DFT results

Compound & Space group & Case & Functional & Remark & Result & lab value \\
\hline
Ba2O6TiZr & No. 123 & (110) in-plane biaxial strain of -1.5% & PET-OMAD-S (machine-learned potential) & - & V/N 13 Å3/atom & - \\
HfO8Ti2W & No. 44 & - & DFT (PBEsol) & - & magnetization M 0.1 Bohr magnetons per atom & - \\
Ruddlesden-Popper Ba2O4Sn & - & (001) in-plane biaxial strain of -2.4% & DFT (PBE) & - & V/N 16 Å3/atom & unstrained Ba2O4Sn (I4/mmm): volume = 16.17 Å³/atom (diffraction) \\
BiSb & No. 123 & initial space group P4/mmm & DFT (PBEsol) & doubtful & mean carrier speed at the Fermi energy 13.09 10⁵ m/s & - \\
H4Sn & No. 50 & - & PET-OMat-S+D3(BJ) (machine-learned potential) & - & V/N 15 Å3/atom & - \\
AlB2-type TaB2 & P6/mmm & +2.25% shear strain between [11-20] and [1-100] & DFT (PBE) & - & lowest zone-center optical phonon frequency (negative if imaginary) 383.4 cm^-1 & - \\
Cs2NiO2 & No. 139 & - & DFT (PBE) & - & maximum spin magnetic moment on a single atom 1.249 Bohr magnetons & - \\
B2 IrAl & Pm-3m & - & DFT-LDA & doubtful & mean density of states in a window of roughly ±0.2 eV centred on E_F 0.232 states/eV per atom; mean carrier speed at the Fermi energy 4.067 10⁵ m/s & - \\
Ag3AuI4In4N4 & No. 5 & +2.4% [010] uniaxial strain & DFT (PBE) & - & unit-cell edge length a 7.734 angstrom; cell length b 13.31 angstrom; unit cell dimension c 7.915 angstrom; ρ 6.293 g/cm³; average nearest-neighbor distance 2.338 angstrom; minimum first-shell coordination distance d_min of Au 2.096 angstrom & - \\
AlAs3Ga2 & No. 156 & +2% [11-20] uniaxial strain & DFT (PBEsol) & - & strain energy 2.936 meV atom⁻¹; σ_uniaxial (tensile > 0) 2.066 GPa & - \\
ZnIn2S4 & Fd-3m & +1.6% uniaxial strain along [111], other dimensions held & DFT-LDA & - & strain energy 2.156 meV atom⁻¹; σ_uniaxial (tensile > 0) 2.229 GPa & - \\
ordered Cd0.6Hg0.4Te & No. 160 & P = 1.5 GPa & DFT (r2SCAN) & - & theoretical electronic band gap 0.4 eV & - \\
GeSb2Te4 & - & 2D sheet, +2% uniaxial strain along the shortest lattice vector, other dimensions fixed & HSE06@PBE & - & conduction band minimum below the vacuum level 4.2 eV & - \\
KBiTi2O6 & I-42m & - & DFT (PBE) & - & V/N 12 Å3/atom & - \\
FeNiPt2 & No. 65 & - & DFT (r2SCAN) & - & mean density of states in a window of roughly ±0.4 eV centred on E_F 0.846 states/eV per atom; maximum spin magnetic moment on a single atom 3.300 Bohr magnetons & - \\
CsGeCl3 & Pm-3m & on the lattice of CsGeBr3 & GW (G₀W₀@LDA) & - & theoretical electronic band gap 2.6 eV & - \\